Computed values

Within PBE+rVV10L, KMgScN2 (space group P-4m2) is found to have a single-crystal elastic constant C13 of 9.98 GPa, a single-crystal elastic constant C33 of 67.91 GPa, a single-crystal elastic constant C44 of 3.75 GPa and a Poisson's ratio (Hill) of 0.302.
Within PBEsol, Mn6AuAlC2 (space group #123) is found to have a single-crystal elastic constant C13 of 101.3 GPa, a single-crystal elastic constant C33 of 380.4 GPa, a single-crystal elastic constant C44 of 87.29 GPa and a maximum site-projected spin moment of 2.614 Bohr magnetons.
Within PBE+D3(BJ), CuO (space group P42/mmc) is found to have a single-crystal elastic constant C13 of 131.2 GPa, a single-crystal elastic constant C33 of 352.9 GPa and a single-crystal elastic constant C44 of 7.79 GPa.
Al2PAs (space group R3m) was studied in PBEsol, where its single-crystal elastic constant C13 equals 42.20 GPa, its single-crystal elastic constant C33 equals 153.4 GPa and its single-crystal elastic constant C44 equals 37.39 GPa.
bct tin (space group #139) was studied in LDA, where its single-crystal elastic constant C13 equals 53.27 GPa, its single-crystal elastic constant C33 equals 69.69 GPa, its single-crystal elastic constant C44 equals 13.82 GPa, its Poisson's ratio (Hill) equals 0.395, its speed of sound (longitudinal, polycrystalline) equals 3.173 km s⁻¹ and its transverse sound velocity v_t of the polycrystalline aggregate equals 1.322 km s⁻¹. Measurements on Sn (I41/amd) find a Poisson's ratio of 0.33 (293 K, annealed), a longitudinal speed of sound of 3320 m/s (298 K, rolled) and a transverse speed of sound of 1.67 km/s (polycrystal, 295 K).
LiBaP (space group #189) was studied in PBE+D3(BJ), where its single-crystal elastic constant C13 equals 29.35 GPa, its single-crystal elastic constant C33 equals 83.27 GPa and its single-crystal elastic constant C44 equals 34.57 GPa.
Within LDA, TiSiC2 (space group #156) is found to have a single-crystal elastic constant C13 of 142.9 GPa, a single-crystal elastic constant C33 of 188.8 GPa and a single-crystal elastic constant C44 of 74.19 GPa.
Within PBE, Li2Ag (space group #191) is found to have a single-crystal elastic constant C13 of 16.33 GPa, a single-crystal elastic constant C33 of 99.95 GPa, a single-crystal elastic constant C44 of 8.30 GPa, a Poisson's ratio (Hill) of 0.325, a speed of sound (longitudinal, polycrystalline) of 3.563 km s⁻¹ and a transverse sound velocity v_t of the polycrystalline aggregate of 1.815 km s⁻¹.